compound; space group; case; method; remark; result; observed
zinc-blende BP; #216; -3% biaxial strain in the (001) plane; GGA-PBEsol; -; "elastic strain energy 27.04 meV atom⁻¹; ⟨σ∥⟩ (tension positive) -12.97 GPa"; -
clinoenstatite (MgSiO3); -; +1.6% biaxial strain in the (010) plane; r²SCAN; -; "elastic strain energy 4.024 meV atom⁻¹; ⟨σ∥⟩ (tension positive) 3.754 GPa"; -
Mn2Rh3Ni3; #115; -; LDA; -; "density of states within about 0.2 eV of the Fermi energy 1.207 states/eV per atom; spin polarization near the Fermi level 35.82 %; highest spin moment of any atom 2.671 μB"; -
Se; #152; -; r2SCAN+D3(BJ)-ATM; doubtful: it relaxed to a cell whose proportions differ from the given one's by over 8%; "C13 18.52 GPa; C33 87.17 GPa; C44 19.88 GPa; ν_VRH 0.267"; C13 25.2 GPa (trigonal, single crystal, 298 K), C33 76.1 GPa (trigonal, single crystal, 298 K), C44 18.3 GPa (single crystal), Poisson's ratio 0.27 (from measured elastic constants, ultrasonic)